First-principles data

crystal & symmetry & theory & remark & energy of formation [eV/atom] & experiment \\
\hline
InAl2As2Sb & Imm2, no. 44 & DFT-PBEsol & - & -0.3 & - \\
Hf3SnO8 & Pmm2 & DFT-PBEsol & - & -3.0 & - \\
yttrium disilicide & P6/mmm, no. 191 & MACE-MPA-0 (machine-learned potential) & - & -0.5 & - \\
CuAu-ordered GaAlN2 & P-4m2 & DFT (LDA) & - & -1.3 & - \\
Ge3As4 & P31c & DFT-PBEsol & - & 0.1 & - \\
AgAs2 & I4/mcm, no. 140 & DFT-PBE & - & 0.3 & - \\
Pt2CoNiAl4 & P4/mmm, no. 123 & DFT-PBEsol & - & -0.8 & - \\
CoCu3Al3 & R3m, no. 160 & DFT-PBEsol & - & -0.1 & - \\
YScAl2O6 & P2_1/c, no. 14 & DFT-PBEsol & - & -3.2 & - \\
magnesium hafnate & Pnma, no. 62 & MACE-MPA-0 (machine-learned potential) & - & -3.3 & - \\
1T-TaS2 & P-3m1 & DFT (LDA) & doubtful: it includes the strain energy of another functional's geometry & -1.2 & TaS2 (P63/mmc): formation enthalpy -354 kJ/mol, or -1.223 eV/atom (powder, Kubaschewski's thermochemical tables) \\
ordered Ba0.5Sr0.5HfO3 & P4/mmm, no. 123 & DFT-PBE & doubtful: it includes the strain energy of another functional's geometry & -3.3 & - \\